Calculated properties

| formula | space group | system | method | remark | V/N [Å³ per atom] | experiment |
|---|---|---|---|---|---|---|
| AgInBi | Imm2 | +1% uniaxial strain along [010] | PBE+D3(BJ) | - | 24 | - |
| GaAlO3 | Cm | biaxially strained by +1% in the (001) plane | PBEsol | - | 10 | - |
| Fe2Mo | P63/mmc | - | PBEsol | doubtful | 12 | - |
| SnGeSi4N8 | Pm | -2.4% uniaxial strain along [100] | GFN1-xTB (tight binding) | - | 12 | - |
| ordered In0.5Ga0.5Sb | Cm | - | MACE-MPA-0 (machine-learned potential) | - | 33 | - |
| LiRh2As | Fm-3m | - | PBEsol | - | 13 | - |
| AgCuAl | C2/m | biaxially strained by +3% in the (001) plane | PBEsol | - | 14 | - |
| CoNiSi4 | C2/m | +1% biaxial strain in the (001) plane | SevenNet-l3i5 (machine-learned potential) | - | 13 | - |
| BaZrSn2O7 | Imma | - | SevenNet-l3i5+D3(BJ) (machine-learned potential) | - | 14 | - |
| Fe2CoPd | P4/mmm | - | PBE | - | 13 | - |
| Ti2ZrVSi4 | Pmmm | - | PBEsol | - | 15 | - |
| zirconium silicon telluride | P4/nmm | - | LDA | - | 20 | volume = 21.66 Å³/atom (295 K, diffraction) |
| 4H-SiC | P63mc | +0.8% biaxial strain in the (11-20) plane | GFN1-xTB (tight binding) | - | 11 | unstrained SiC (R3m): volume = 10.33 Å³/atom (diffraction) |
| Ba4As3 | I-43d | - | PBEsol | - | 34 | - |
| Mg8S7Se | P3m1 | - | vdW-DF2 | - | 25 | - |
| TaV2N3 | P-3m1 | - | PBEsol | - | 9 | - |